{"formula": "PbMgS₂", "sg": "No. 156", "xc": "PBEsol+U", "volume [Å³/atom]": 28}
{"formula": "SnSe₂O₆", "sg": "No. 205", "xc": "r2SCAN", "lattice constant a [Å]": 8.231, "density [g/cm³]": 4.439, "mean distance to the nearest neighbour [Å]": 1.751, "experimental value": "a = 8.172 Å (single crystal, single-crystal X-ray diffraction), density = 4.534 g/cm³ (α, cubic, single crystal, calculated from X-ray cell)"}